Computed values

sinoite (Si2N2O), (1 1 0) slab, 9.4 Å thick film | PBE0@PBE | EA: 2.17 eV
monoclinic Ga2O3, (1 0 0) slab, 6.0 Å thick film | GGA-PBEsol | EA: 4.86 eV; vs lab value: electron affinity 4 eV (single crystal, (100) face, photoemission spectroscopy)
Mg2ZnO3 (space group Immm), (001) surface, 4.5 Å film | PBE+D3(BJ) | EA: 3.51 eV
Sb2 Se3 (space group Pnma), freestanding sheet, 2 monolayers | LDA | EA: 4.45 eV; vs lab value: Sb2 Se3 (Pnma): electron affinity 4.15 eV
cadmium zinc selenide Cd2ZnSe3 (space group I-4m2), (1 0 0) slab, 6.4 Å thick film | GGA-PBEsol | EA: 4.19 eV
α-GeTe, (11-20) slab, 6.2 Å thick film | HSE | EA: 4.20 eV; vs lab value: GeTe (R3m): electron affinity 4.2 eV (2e+20 carriers per cm³, from Al-Al2O3-GeTe junction, tunnelling)
Tl2ClI (space group Amm2), sheet, 3 layers | GGA-PBEsol (remark: doubtful) | EA: 3.53 eV
C2Si (space group P3m1), (11-20) surface, 5.9 Å film | SCAN | EA: 4.69 eV
ZrTiO4 (space group P21), (100) surface, 9.9 Å film | GGA-PBEsol | EA: 4.75 eV
W2S3Te (space group Pmn21), sheet, 1 layer | PBE+D3(BJ) (remark: doubtful) | EA: 3.21 eV
gallium selenide GaSe, Sn_Ga in a sheet, 1 out of 18 | HSE06+D3(BJ) | EA: 3.64 eV
indium gallium aluminum arsenide InGaAlAs3 (space group P3m1), (11-20) slab, 10.3 Å thick film | r2SCAN+rVV10 | EA: 4.24 eV
Ge1 O4 Si1 (space group P-42_1m), (1 0 0) slab, 4.3 Å thick film | GGA-PBEsol | EA: 5.49 eV
orthorhombic Cu2GeSe3, (1 0 0) slab, 4.0 Å thick film | GGA-PBE | EA: 4.17 eV
HfO2 (space group P42/nmc), (100) surface, 7.2 Å film | PBE0@PBE | EA: 1.22 eV; vs lab value: HfO2 (phase not stated): electron affinity 2.7 eV
In6Se5S (space group Cm), sheet, 1 layer | PBE0@PBE (remark: doubtful) | EA: 3.87 eV
Al2 C1 Te1 (space group R3m), (11-20) slab, 7.3 Å thick film | GGA-PBEsol | EA: 3.94 eV
La1 O8 Si2 Ta1 (space group I-4m2), (1 0 0) slab, 6.9 Å thick film | GGA-PBEsol | EA: 4.07 eV
monoclinic ZrO2 (space group P21/c), (010) surface, 5.2 Å film | GGA-PBEsol | EA: 1.58 eV; vs lab value: ZrO2 (phase not stated): electron affinity 2.4 eV
LaCuOS (space group P4/nmm), (100) surface, 6.0 Å film | GGA-PBE | EA: 2.75 eV
tetragonal SrHfO3 (space group I4/mcm), (100) surface, 5.8 Å film | GGA-PBEsol | EA: 1.21 eV
Ge2 O6 Ti1 (space group C2), (0 0 1) slab, 17.6 Å thick film | r2SCAN+rVV10 | EA: 4.07 eV
lanthanum yttrium oxide LaYO3 (space group C2/m), (0 0 1) slab, 5.7 Å thick film | HSE | EA: 1.22 eV
zinc tin oxide ZnSnO3 (space group C2/m), (0 0 1) slab, 6.0 Å thick film | GGA-PBE | EA: 5.68 eV